Experimentally, bulk ZrO2 (monoclinic, P21/c) has a smallest direct gap of 5.3 eV (electron energy loss spectroscopy). A (100)-oriented surface of anatase-type ZrO₂ [I4₁/amd] (6.0 Å film) was studied in HSE06@PBE, where its computed minimum direct energy gap equals 5.686 eV.

When Na0.5K0.5Cl (alloy, Fm-3m) is measured, the density is 2.0368 g/cm³ (directly measured bulk density, includes Schottky defects). ordered Na₀.₅K₀.₅Cl [R3̄m] was studied in GGA-PBE, where its lattice constant a equals 4.249 Å, its c-axis length equals 21.07 Å, its density ρ equals 2.011 g/cc, its mean nearest-neighbour distance equals 2.966 Å and its separation of the closest pair of atoms equals 2.911 Å.

The (001) surface of WMoC [P21/c] (9.1 Å film) was studied in LDA, where its mean density of states in a window of roughly ±0.2 eV centred on EF equals 0.613 states/eV per atom.

Within GGA-PBEsol, a neutral N vacancy (next to 2 Ta and 4 Ti) in TiTa₂Nb₂N₅ [I4/mmm] (50-atom cell) is found to have an average displacement of first-nearest-neighbor atoms away from the defect site of 0.062 Å and a maximum atomic displacement in the host lattice of 0.088 Å.

Zn substituting for Tl in TlSbO2 [P4mm] (under -2.25% of biaxial strain in the (001) plane (on the ordered crystal's own axes), 12.5% Zn) was studied in LDA, where its net spin magnetisation per cell equals 1 Bohr magnetons and its maximum site-projected spin moment equals 0.059 Bohr magnetons.

Within GGA-PBEsol, a neutral Sr vacancy (14-fold site) in Sr₁₁In₃Al₄ [Fm3̄m] (36-atom cell) is found to have a mean density of states in a window of roughly ±0.4 eV centred on EF of 0.732 states/eV per atom.

A (112̄0)-oriented surface of NiFe [R3̄m] (6.2 Å film) was studied in GGA-PBE, where its mean density of states in a window of roughly ±0.2 eV centred on EF equals 1.019 states/eV per atom, its spin polarization near the Fermi level equals -66.54 % and its maximum site-projected spin moment equals 3.083 Bohr magnetons.

Within GGA-PBE, LuBiV₂O₈ [I4̄] is found to have a mean atomic volume of 12 A^3/atom.

A (101)-oriented surface of collapsed tetragonal CaFe₂As₂ (3.7 Å film) was studied in GGA-PBEsol (remark: doubtful), where its E_surf equals 1.4 J/m2.

A (010)-oriented film of TiGe₂ (about 11 Å thick, with Si for the outermost Ge) was studied in GGA-PBE, where its mean density of states in a window of roughly ±0.2 eV centred on EF equals 0.523 states/eV per atom.

Within HSE06+D3(BJ), a (100)-oriented surface of Zr₄CP₄ [I4/mmm] (9.2 Å film) is found to have a computed E_gap of 0.2 eV.

Within r²SCAN, a (112̄0)-oriented surface of TiP-type HfAs (9.4 Å film) is found to have a vacuum work function of 3.9 eV.

Ti3CN2 [P-3m1] was studied in GGA-PBEsol, where its formation enthalpy equals -1.6 eV atom⁻¹.

A (112̄0)-oriented surface of RhCo [P6̄m2] (3.9 Å film) was studied in vdW-DF-cx, where its net spin moment equals 1.3 μB per atom.

As measured, bulk CdS (zincblende, F-43m) has a band gap of 2.53 eV. A (110)-oriented surface of zinc-blende CdS [F4̄3m] (6.2 Å film) was studied in WC, where its computed minimum direct energy gap equals 1.803 eV.

Within GGA-PBE, a (112̄0)-oriented surface of NbVN₂ [P3m1] (9.2 Å film) is found to have a mean density of states in a window of roughly ±0.2 eV centred on EF of 0.714 states/eV per atom.

Within r²SCAN, a (101̄0)-oriented surface of yuanjiangite (AuSn) (7.6 Å film) is found to have a mean density of states in a window of roughly ±0.2 eV centred on EF of 0.534 states/eV per atom.

A (001)-oriented surface of PdNiSi₂ [P2₁/m] (17.8 Å film) was studied in MACE-MPA-0 (machine-learned potential), where its E_surf equals 1.6 J/m2.

Within LAK, MgZnCd₄O₆ [Cm] is found to have a hole effective mass (harmonic mean over directions) of 0.531 m_e.

When TiN (Fm-3m) is measured, the formation enthalpy is -332.2 kJ/mol, or -1.722 eV/atom (rock-salt, 298 K). Within GGA-PBEsol, osbornite (TiN) is found to have a formation enthalpy of -2.0 eV atom⁻¹.

Within GGA-PBEsol, CoNiSi [F4̄3m] is found to have a maximum site-projected spin moment of 1.214 Bohr magnetons.

A (0001)-oriented surface of ilmenite-type ZnTiO₃ [R3̄] (18.4 Å film) was studied in HSEsol, where its ionization potential equals 7.4 eV.

Within GGA-PBEsol, a Ga dopant on a Si site in C11b NbSi₂ [I4/mmm] (1 in 18) is found to have a substitutional energy of 1.0 eV.

Within GGA-PBEsol, SnGeSi₂O₈ [P1] is found to have an effective mass of electrons of 0.59 m_e.